## tetragonal VTaC2(110) surface (P4/mmm, tetragonal), thickness t = 4.3 Å
DFT (LDA) results
electronic density of states near the Fermi level (within about 0.2 eV): 0.476 states/eV per atom

## Al4SbPAs2 (Pm), neutral As interstitial, 32-atom cell
DFT-PBEsol results
remark: doubtful: the moment doesn't fit the electron count, so bands are partly filled on this k-mesh
theoretical width of the largest electronic gap close to EF: 0.347 eV
theoretical energy gap between occupied and unoccupied states: 0.000 eV

## tetragonal KLaRuO4 (I4mm, tetragonal), N on the O site (N_{O}) (next to 1 Ru), doped with 12.5% nitrogen and biaxially strained by +3% in the (001) plane
DFT-PBEsol results
electronic density of states near the Fermi level (within about 0.4 eV): 0.779 states/eV per atom

## Zn5S2Se2Te (I-4m2), (100) surface, 8.1 Å film
DFT-HSE06 results
CBM depth below vacuum: 3.4 eV

## quicklime (CaO), (110) face, thickness t = 6.8 Å
DFT-PBE results
ionization potential: 3.7 eV

## phase III potassium nitrate
DFT-PBE results
ΔHf: -1.0 eV/atom
experimental value: KNO3 (Pnma): formation enthalpy -492.5 kJ/mol (298 K)

## monoclinic AgGaBr4 (C2/m, monoclinic), isolated sheet, 1-layer-thick film
PET-OMat-S+D3(BJ) (machine-learned potential) results
cleavage energy Ecl: 0.2 J m⁻²

## monoclinic TiW7 (P2/m, monoclinic), neutral W-on-Ti antisite defect (W_{Ti}), supercell size: 32 atoms
DFT-PBE results
electronic density of states near the Fermi level (within about 0.4 eV): 0.452 states/eV per atom

## Co2PdNi2 (I4mm), (110) surface, 7.1 Å film
DFT-r2SCAN results
remark: doubtful: it includes the strain energy of another functional's geometry
surface energy σ: 2.1 J m⁻²

## La2Sb (I4/mmm), (100) surface, 4.7 Å film
DFT-PBEsol results
vacuum work function: 1.8 eV

## Bi2Br3Cl3, sheet
PET-OMAD-S (machine-learned potential) results
remark: doubtful: the cell and its end members may not have kept one structure
mixing enthalpy ΔH_mix with respect to BiBr3 and BiCl3 in the same 2D structure: 0.491 meV per atom

## rhombohedral In7P2As5 (R3m, rhombohedral)
PET-OMat-S (machine-learned potential) results
bulk modulus: 51 GPa

## zinc-blende aluminum nitride
MEAM (force field) results
mean atomic volume: 10 Å3/atom
experimental value: AlN (P63mc): volume 10.43 Å³/atom (diffraction)

## rhombohedral Au5Sb (R32, rhombohedral), neutral vacant Sb site (Va_{Sb}), supercell size: 24 atoms
DFT-PBEsol results
mean outward NN displacement Δr around the defect: -0.095 Å
largest displacement of a host atom: 0.132 Å

## hexagonal NiCu(11-20) surface (P-6m2, hexagonal), thickness t = 6.2 Å
EAM (force field) results
surface energy σ: 1.8 J m⁻²

## potassium iodide (KI), (001)-oriented slab, roughly 10 Å in thickness, outermost K sites occupied by Rb
DFT-PBEsol results
CBM depth below vacuum: 1.5 eV

## orthorhombic MoW2O9 (Cmmm, orthorhombic)
DFT-r2SCAN results
bulk modulus: 188 GPa

## orthorhombic InAlPAs (Pmm2, orthorhombic)
DFT-r2SCAN results
mean atomic volume: 24 Å3/atom

## tetragonal CoAuAgGa (P4mm, tetragonal)
PET-OMat-S (machine-learned potential) results
bulk modulus: 113 GPa

## rhombohedral Cd4Hg4TeS3Se4 (R3m, rhombohedral)
PBE+D3 results
remark: doubtful: it includes the strain energy of another functional's geometry
ΔHf: -0.4 eV/atom

## In6AlGaP8 (Pm)
MACE-MPA-0 (machine-learned potential) results
ΔHf: -0.3 eV/atom

## aluminum antimonide (AlSb), neutral Al-on-Sb antisite defect (Al_{Sb}), supercell size: 32 atoms
PW91 results
total magnetic moment per cell: 0.011 μ_B
largest local spin magnetic moment μ_spin: 0.003 μ_B

## monoclinic In3GaSe2S2 (Pm, monoclinic)
PBE+D3 results
reciprocal of the direction-averaged inverse hole effective mass: 0.199 m_e

## monoclinic ScInSi2O7 (C2, monoclinic), neutral vacant O site (Va_{O}) (site 3 of 4), 33 atoms per supercell, pure elements as reference
DFT-r2SCAN results
energy of formation: 5.7 eV